Calculated properties

According to PBEsol, Bi_Sn in hexagonal ordered Si₀.₅Ge₀.₂₅Sn₀.₂₅ (P6̄m2) (substituted fraction x = 1/8) has a lattice constant a of 4.067 Å, a lattice constant c of 13.45 Å, a mean distance from the doped site to its 4 nearest neighbours of 2.691 Å and a change in volume per atom of 0.827 %.
At the PBE level, orthorhombic ordered SnS₀.₅Se₀.₅ (Pmn2₁) shows a lattice constant a of 4.103 Å, a lattice constant b of 11.58 Å, a lattice constant c of 4.525 Å, a density of 5.384 g/cm³, a mean distance to the nearest neighbour of 2.717 Å and a shortest distance between two atoms of 2.644 Å.
According to PBE, rhombohedral ordered MgSn₀.₅Ge₀.₅O₃ (R3) has a lattice constant a of 5.182 Å and a lattice constant c of 14.04 Å.
At the r2SCAN level, trigonal ordered Ge₀.₂₅Si₀.₇₅ (P3m1) shows a lattice constant a of 3.866 Å and a lattice constant c of 6.391 Å.
According to r²SCAN+rVV10, P substituting for S in orthorhombic GeS (Pnma) (1 in 16) has a lattice constant a of 10.48 Å, a lattice constant b of 3.572 Å, a lattice constant c of 4.478 Å, a mean distance from the doped site to its 3 nearest neighbours of 2.394 Å and a change in volume per atom of -1.141 %.
According to r2SCAN, triclinic ordered Ta₀.₅Nb₀.₅P (P1) has a lattice constant a of 3.326 Å, a lattice constant b of 6.182 Å and a lattice constant c of 6.665 Å.
According to PBE, Sb_Te (next to 2 Cd, 1 Mg and 1 Zn) in orthorhombic ordered Mg₀.₂₅Cd₀.₅Zn₀.₁₂₅Hg₀.₁₂₅Te (Imm2) (Sb doping level: 6.25%) has a lattice constant a of 9.305 Å, a lattice constant b of 9.162 Å, a lattice constant c of 13.12 Å, a mean distance from the doped site to its 4 nearest neighbours of 2.782 Å and a change in volume per atom of -0.012 %.
According to PBE, orthorhombic HfSnO₄ (Cmmm) has a lattice constant a of 6.847 Å, a lattice constant b of 6.897 Å, a lattice constant c of 3.223 Å, a density of 7.882 g/cm³, a mean distance to the nearest neighbour of 2.093 Å and a shortest distance between two atoms of 2.086 Å.
According to PBEsol, S_Se in marcasite-type FeSe₂ (substituted fraction x = 1/16) has a lattice constant a of 4.703 Å, a lattice constant b of 5.668 Å, a lattice constant c of 3.532 Å, a mean distance from the doped site to its 4 nearest neighbours of 2.325 Å and a change in volume per atom of -1.080 %.
According to PBE, orthorhombic ordered YSc₀.₅In₀.₅N₂ (Pmmm) has a lattice constant a of 3.390 Å, a lattice constant b of 4.755 Å, a lattice constant c of 6.759 Å, a density of 6.000 g/cm³, a mean distance to the nearest neighbour of 2.356 Å and a mean distance from Y to its 6 nearest neighbours of 2.389 Å.
According to PBEsol, Pt_Fe (site 2 of 3) in monoclinic Fe₅Co₂Ni₃ (P2/m) (Pt doping level: 20%) has a lattice constant a of 4.321 Å, a lattice constant b of 2.546 Å, a lattice constant c of 10.36 Å, a mean distance from the doped site to its 12 nearest neighbours of 2.550 Å and a change in volume per atom of 5.290 %.
At the PBE level, tetragonal TiNiSi (P4/nmm) shows a lattice constant a of 3.609 Å and a lattice constant c of 6.209 Å.
At the r2SCAN level, cubic Al (Fm3̄m) shows a lattice constant a of 3.987 Å, a density of 2.827 g/cm³, a mean distance to the nearest neighbour of 2.819 Å and a mean distance from Al to its 12 nearest neighbours of 2.819 Å. Measurements on it find a = 4.05 Å (fcc, 298 K, X-ray diffraction) and a density of 2.7 g/cm³ (cast).
According to r2SCAN, monoclinic Sn₂Si₅Ge₇ (Cm) has a lattice constant a of 6.972 Å, a lattice constant b of 28.33 Å and a lattice constant c of 4.034 Å.
According to PBEsol, tetragonal V₂H (I4₁/amd) has a lattice constant a of 5.808 Å and a lattice constant c of 6.614 Å. Experiment gives it a = 6.035 Å (β1, tetragonal, neutron diffraction).
At the LDA level, mu-Fe₇Mo₆ shows a lattice constant a of 4.652 Å and a lattice constant c of 25.19 Å. Experimentally, Fe7Mo6 (R-3m) has a = 4.757, c = 25.753 Å (diffraction).
At the PBE level, cubic CoCu₂ (Fm3̄m) shows a lattice constant a of 5.534 Å, a density of 7.290 g/cm³, a mean distance to the nearest neighbour of 2.396 Å and a shortest distance between two atoms of 2.396 Å.
According to PBEsol, ZnAl2O4 spinel (Fd-3m) has a lattice constant a of 8.098 Å, a density of 4.587 g/cm³, a mean distance to the nearest neighbour of 1.922 Å and a mean distance from Zn to its 4 nearest neighbours of 1.950 Å. Measurements on it find a = 8.085 Å (gahnite, spinel, 299 K, X-ray diffraction) and a density of 4.58 g/cm³ (spinel, specific gravity).
At the PBE level, monoclinic ordered In₀.₆Al₀.₄P₀.₂As₀.₈ (Cm) shows a lattice constant a of 13.94 Å, a lattice constant b of 4.207 Å, a lattice constant c of 10.28 Å, a density of 4.614 g/cm³, a mean distance to the nearest neighbour of 2.501 Å and a β of the conventional cell of 119.4 °.
At the LDA level, Co_Si (site 3 of 11) in trigonal GeSi₁₁ (P3m1) (substituted fraction x = 1/33) shows a lattice constant a of 3.807 Å, a lattice constant c of 18.82 Å, a mean distance from the doped site to its 4 nearest neighbours of 2.190 Å and a change in volume per atom of -1.197 %.
At the r2SCAN level, Sr4MgZnN4 (Cmmm) shows a lattice constant a of 5.443 Å, a lattice constant b of 13.25 Å and a lattice constant c of 5.439 Å.
At the r2SCAN level, Pb2SeTe (P4mm) shows a lattice constant a of 4.502 Å and a lattice constant c of 6.455 Å.
At the PBE level, HfAuGa (P-6m2) shows a lattice constant a of 4.481 Å, a lattice constant c of 6.310 Å, a density of 13.48 g/cm³, a mean distance to the nearest neighbour of 2.724 Å and a shortest distance between two atoms of 2.592 Å.
At the LDA level, P_S (site 6 of 7) in trigonal ordered ZnS₀.₈₇₅Se₀.₁₂₅ (P3m1) (substituted fraction x = 1/21) shows a lattice constant a of 3.765 Å, a lattice constant c of 24.79 Å, a mean distance from the doped site to its 4 nearest neighbours of 2.270 Å and a change in volume per atom of -0.027 %.